Simulation summary

Compound	Space group	Case	Theory	Remark	Result	observed
ZrVMo2Si4	Pmm2	on the lattice of ZrTiMo2Si4	DFT-PBE	-	⟨dNN⟩ 2.589 Å; mean distance between the vanadium site and the 12 closest atoms 2.852 Å	-
Ti2MoVSi4	Pmm2, orthorhombic	+1.5% biaxial strain in the (010) plane	DFT-PBE	-	DOS near EF (about ±0.2 eV) 0.656 states/eV per atom; strain energy per atom 4.256 meV per atom; half-trace of the in-plane stress tensor (compression negative) 2.924 GPa	-
Y4Te3	R-3m, rhombohedral	-	optB88-vdW	-	DOS near EF (about ±0.2 eV) 0.663 states/eV per atom	-
SnGe2O6	C2/c, monoclinic	+1% biaxial strain in the (001) plane	rigid-ion Morse (force field)	-	strain energy per atom 1.735 meV per atom; half-trace of the in-plane stress tensor (compression negative) 1.999 GPa	-
TaWO4	Cmmm, orthorhombic	+2% biaxial strain in the (001) plane, other dimensions held	WC	-	theoretical bandgap energy 0.00 eV	-
NiPS4	-	two-dimensional crystal	DFT-PBE	-	work function 5.07 eV	-
Sc2Al3B3N8	Pm, monoclinic	-	mBJ	-	hole effective mass mh* harmonically averaged over directions 1.450 mₑ	-
Si2GeO6	C2, monoclinic	-1.6% biaxial strain in the (010) plane	MACE-MPA-0 (machine-learned potential)	-	frequency of the lowest Γ-point optical mode (negative values denote imaginary frequencies) 120.2 cm^-1	-
Sc3B5N8	P3m1, trigonal	-	r2SCAN+D3(BJ)	-	volume per atom 10.0 Å³ per atom	-
Ta10Ge3Si3	Fmm2, orthorhombic	-	DFT-PBE	-	longest Ge–neighbour distance in the first coordination sphere 2.719 Å	-
Al3B3N4As2	Cm, monoclinic	-	PET-OMAD-S (machine-learned potential)	-	volume per atom 14.0 Å³ per atom	-
LuBa2Cu3O6	P4/mmm, tetragonal	+1.6% uniaxial strain along [001]	SCAN	doubtful	DOS near EF (about ±0.4 eV) 0.226 states/eV per atom	-
In3GaTe4	I422, tetragonal	+2% biaxial strain in the (001) plane	DFT-r2SCAN	-	lattice constant a 8.638 Å; cell length c 7.124 Å; ρ 5.776 g cm⁻³; relative change in the (001) interplanar spacing -0.857 %	-
GeSb2Se4	R3m, rhombohedral	-	rVV10	-	lattice constant a 4.088 Å; cell length c 39.54 Å; ρ 5.503 g cm⁻³; ⟨dNN⟩ 2.825 Å	-
MoRu2Al	Fm-3m, cubic	-	DFT-PBE	-	formation enthalpy -0.29 eV atom⁻¹	-
NaS (disodium disulfide)	Fm-3m, cubic	at 6 GPa	DFT-PBE	-	volume per atom 19.6 Å³ per atom	NaS (R-3m) at ambient pressure: volume 26.23 Å³/atom (diffraction)
HFeSe2	Pnnm, orthorhombic	+1.5% biaxial strain in the (100) plane	MACE-MPA-0 (machine-learned potential)	-	volume per atom 14.7 Å³ per atom	-
Y3Sc2AlN6	P3m1, trigonal	-	PET-OMat-S (machine-learned potential)	without LO-TO splitting	maximum zone-center phonon frequency (no LO-TO splitting) 612 cm^-1	-
Cd2Hg3ZnTe6	P3m1, trigonal	P3m1 order with 30% unlike pairs	PET-OMAD-S (machine-learned potential)	-	volume per atom 33.4 Å³ per atom	-
Cs2Ni2Cl3I3	Cm, monoclinic	-	DFT-HSE06	-	magnetic moment 0.40 μB/atom	-
Ca2YCP	P4/mmm, tetragonal	-	DFT (LDA)	doubtful: it includes the strain energy of another functional's geometry	formation enthalpy -0.48 eV atom⁻¹	-
KS	P63/mmc	-	rSCAN	-	theoretical minimum direct energy gap 1.873 eV	-
Ag3Ge	Pm-3m, cubic	-	MS2	-	volume per atom 16.8 Å³ per atom	-
Y2PTe2O	P-3m1, trigonal	-	MACE-MPA-0 (machine-learned potential)	-	volume per atom 21.7 Å³ per atom	-
monoclinic argentic oxide	-	-0.8% biaxial strain in the (001) plane	DFT-PBE	-	lattice constant a 5.633 Å; lattice parameter b 3.725 Å; cell length c 5.602 Å; ρ 7.246 g cm⁻³; ⟨dNN⟩ 2.076 Å; shortest Ag–neighbor distance in the first coordination shell 2.056 Å	unstrained AgO (P21/c): density 7.483 g/cm³ (298 K)
SnGeS2	Cmc21, orthorhombic	-	DFT (LDA)	-	me* 0.31 mₑ	-
TiHfO4	Pnc2, orthorhombic	-	DFT-PBEsol	without LO-TO splitting	maximum zone-center phonon frequency (no LO-TO splitting) 799 cm^-1	-
Zn4TeSe3	P-43m, cubic	at 4 GPa	r2SCAN+D3(BJ)	-	hole effective mass mh* harmonically averaged over directions 0.268 mₑ	-
AlBO3 (aluminium orthoborate)	R-3c, rhombohedral	on the lattice of GaBO3	DFT-PBEsol	without LO-TO splitting	maximum zone-center phonon frequency (no LO-TO splitting) 1178 cm^-1	-
InGaSe2	-	sheet	HSE06@PBE	doubtful	ionisation energy 6.30 eV	-
Sn5ZnO6	Pmm2, orthorhombic	-	r2SCAN+D3(BJ)	-	theoretical minimum direct energy gap 1.612 eV	-
Nb2CuAl	Pmmm, orthorhombic	+2% biaxial strain in the (001) plane	WC	doubtful	strain energy per atom 9.044 meV per atom	-